Computed values

- Sr2FeO3Cl [P4/nmm, No. 129]: r2SCAN+D3(BJ) average DOS within approximately ±0.4 eV of the Fermi level 0.114 states/eV per atom, electron spin polarization in an energy window around E_F -50.76 %, largest local magnetic moment (spin contribution) 3.998 Bohr magnetons; vs experimental value: ordered moment 3.929 μB (for Fe, 4 K, neutron powder diffraction)
- Hf3NbO8 [Cmmm, No. 65], +1.5% [010] uniaxial strain: DFT (r2SCAN) average DOS within approximately ±0.4 eV of the Fermi level 0.416 states/eV per atom, strain-induced change in total energy 3.501 meV atom⁻¹, axial stress under uniaxial loading (tensile positive) 7.048 GPa
- Ta5Nb3Mn4In4 [I4mm, No. 107], at 7.5 GPa: hybrid DFT (HSE06) average DOS within approximately ±0.4 eV of the Fermi level 0.439 states/eV per atom
- Cu4Ag2Al9 [P-1, No. 2]: WC average DOS within approximately ±0.4 eV of the Fermi level 0.314 states/eV per atom
- Pd2Au5AgHg [P-1, No. 2], ordering with P-1 symmetry, 0% of pairs unlike: DFT (r2SCAN) average DOS within approximately ±0.4 eV of the Fermi level 0.315 states/eV per atom, relative energy E_rel (reference: Cm ordering) 0.006 meV atom⁻¹
- Ti6Co5Ir [Immm], -1% uniaxial strain along [010]: DFT-PBEsol average DOS within approximately ±0.4 eV of the Fermi level 1.071 states/eV per atom, electron spin polarization in an energy window around E_F 15.72 %, largest local magnetic moment (spin contribution) 0.940 Bohr magnetons, strain-induced change in total energy 0.729 meV atom⁻¹, axial stress under uniaxial loading (tensile positive) -1.550 GPa
- Ta3ReS6Se2 [Imm2, No. 44], (010) in-plane biaxial strain of +3%, no out-of-plane cell relaxation: r2SCAN+D3(BJ) average DOS within approximately ±0.4 eV of the Fermi level 0.382 states/eV per atom, strain-induced change in total energy 27.77 meV atom⁻¹, mean in-plane stress (negative in compression) 7.150 GPa
- Ir4Pt6Ni2CuAu3 [P1, No. 1], at 3 GPa: hybrid DFT (HSE06) average DOS within approximately ±0.4 eV of the Fermi level 0.651 states/eV per atom